DFT results

[GGA-PBEsol] Cr8Al (space group I4/mmm): theoretical density = 7.139 g/cc, mean NN distance = 2.404 Å, unit-cell edge length a = 8.544 Å, unit cell dimension c = 2.823 Å, mean first-shell distance at the Cr site = 2.563 Å
[r²SCAN] bct Sn (space group I4/mmm): theoretical density = 7.264 g/cc, mean NN distance = 3.300 Å, unit-cell edge length a = 4.011 Å, unit cell dimension c = 3.374 Å, ⟨d_NN⟩ (Sn site, 10-fold coordination) = 3.315 Å [expt.: a = 3.182, c = 5.831 Å (diffraction); Sn (A5, I41/amd): density 7.3 g/cm³ (298 K)]
[r²SCAN] Hg2BaP2 (space group P-3m1): theoretical density = 7.689 g/cc, mean NN distance = 2.760 Å, unit-cell edge length a = 4.436 Å, unit cell dimension c = 7.608 Å, ⟨d_NN⟩ (Ba site, 12-fold coordination) = 3.478 Å
[r²SCAN] Au3LaO4 (space group Pm-3n): theoretical density = 11.20 g/cc, mean NN distance = 2.245 Å, unit-cell edge length a = 6.175 Å, ⟨d_NN⟩ (Au site, 4-fold coordination) = 2.183 Å